rhombohedral CrCl3 (R-3): theory against experiment

Lattice constant a: calculated: rVV10 5.983 Å; rev-vdW-DF2 5.948 Å; r2SCAN+rVV10 5.95 Å | experiment: 6 Å (FeCl3 type)
Net moment: calculated: rev-vdW-DF2 0.75 μB/atom; rVV10 0.75 μB/atom; LDA+U 0 μB/atom; rev-vdW-DF2+SOC 0.75 μB/atom; LDA 0.75 μB/atom; r2SCAN 0.75 μB/atom; r2SCAN+rVV10 0.75 μB/atom; PBE+D2 0.75 μB/atom; LAK 0.75 μB/atom; RPBE 0.75 μB/atom; HSE06 0.75 μB/atom; TPSS 0.75 μB/atom; vdW-DF-C09 0.75 μB/atom; r2SCAN+U+rVV10 0.75 μB/atom | experiment: 0.72 μB (saturation moment per atom, in a saturating field, magnetometry); 0.75 μB (saturation moment per atom, rhombohedral low-temperature phase, in a saturating field, 2 K, magnetization)
Magnon bandwidth: calculated: r2SCAN+U+rVV10 fit to orders 20 meV; r2SCAN+U+rVV10 20 meV | experiment: 8 meV (highest magnon energy, at 5 K, by inelastic neutron scattering, on a single crystal)
Band gap: calculated: vdW-DF-cx 1.56 eV; HSEsol 3.78 eV; optB88-vdW 1.66 eV; LDA+U 2.42 eV; PBEsol+DMFT 2.06 eV; GW (G0W0@r2SCAN) 4.32 eV; PBE+D2 1.63 eV; LDA 1.41 eV; rVV10 1.70 eV; vdW-DF-C09 1.56 eV; HSE06 3.86 eV; MS2 2.83 eV; r2SCAN 2.39 eV; mBEEF 2.57 eV | experiment: 1.76 eV (optical gap, single crystal, low-temperature absorbance)
Lattice constant c: calculated: r2SCAN+rVV10 17.15 Å; rVV10 17.17 Å; rev-vdW-DF2 17.1 Å | experiment: 17.333 Å (rhombohedral, single crystal, hexagonal axes, below 240 K transition, X-ray diffraction); 17.26 Å (rhombohedral, powder, 100 K, hexagonal setting, neutron diffraction)